DFT results

compound & symmetry & case & functional & remark & result & measured \\
\hline
CuHgSTe & P-4m2, #115 & - & revPBE & - & density of states within about 0.2 eV of the Fermi level 0.554 states/eV per atom & - \\
AlGaAs2 & F-43m, #216 & - & HSE & doubtful: it includes the strain energy of another functional's geometry & energy relative to the R3m order 0.004 meV/atom & - \\
HfSi2 & Immm, #71 & - & MACE-MPA-0 (machine-learned potential) & doubtful: it relaxed to a cell whose proportions differ from the given one's by over 8% & volume 16.1 Å³/atom & HfSi2 (Cmcm): volume 16.23 Å³/atom (diffraction) \\
perovskite SnSrO3 & Pnma, #62 & - & rigid-ion Morse (force field) & - & volume 13.4 Å³/atom & volume 13.07 Å³/atom (diffraction) \\
NiPtFe2 & P2/m, #10 & uniaxial strain ∥ [010]: +3% & WC & - & density of states within about 0.2 eV of the Fermi level 0.974 states/eV per atom; spin polarisation near the Fermi level -64.55 %; largest spin moment on one atom 2.884 μB & - \\
cubic SnBaO3 & - & - & GGA-PBE & - & volume 14.6 Å³/atom & volume 13.87 Å³/atom (diffraction) \\
delta-TiN & - & - & PET-MAD-S 1.6 (machine-learned potential) & - & shear modulus (Hill average) 153.8 GPa; Young's modulus (Hill average) 383.4 GPa; elastic constant C11 550.9 GPa; elastic constant C12 103.0 GPa; elastic constant C44 119.0 GPa; Poisson's ratio (Hill average) 0.247 & shear modulus 176.2 GPa, Young's modulus 450 GPa (298 K), C11 631 GPa (cubic), C12 165 GPa (cubic), C44 163 GPa (cubic), Poisson's ratio 0.222 (ceramic, hot isostatically pressed at 180 MPa, about 99.3% dense, vibrating discs) \\
AgNaSe & I4/mmm, #139 & - & r²SCAN & - & volume 31.3 Å³/atom & - \\
C3Si5 & R3m & - & GGA-PBE & - & volume 12.4 Å³/atom & - \\
WVSi2 & Pmmm, #47 & - & PET-MAD-S 1.6 (machine-learned potential) & - & shear modulus (Hill average) 88.21 GPa; Young's modulus (Hill average) 230.3 GPa; Poisson's ratio (Hill average) 0.305; longitudinal speed of sound in a polycrystal 5.904 km/s; transverse speed of sound in a polycrystal 3.125 km/s; elastic Debye temperature 438.1 K & - \\
B3Sb2As & Imm2, #44 & -0.75% (001) biaxial strain & TASK & - & mean electron mass 0.28 m_e & - \\
Si2GeO6 & C222, #21 & -1% (010) biaxial strain & PET-MAD-S 1.6 (machine-learned potential) & - & energy relative to the unstrained cell 1.514 meV/atom; mean in-plane stress, positive in tension -1.734 GPa & - \\
bcc Mo & - & - & GGA-PBEsol & - & volume 15.3 Å³/atom & volume 15.57 Å³/atom (diffraction) \\
In2SeS & - & sheet & MS2 & doubtful & electron affinity 4.33 eV & - \\
AlPS4 & I222, #23 & - & GW (G₀W₀@PBE) & - & calculated smallest direct gap 4.506 eV & - \\
Al2GaSb3 & Imm2, #44 & - & GGA-PBE & - & longest distance from Ga to its first shell of neighbours 2.695 Å & - \\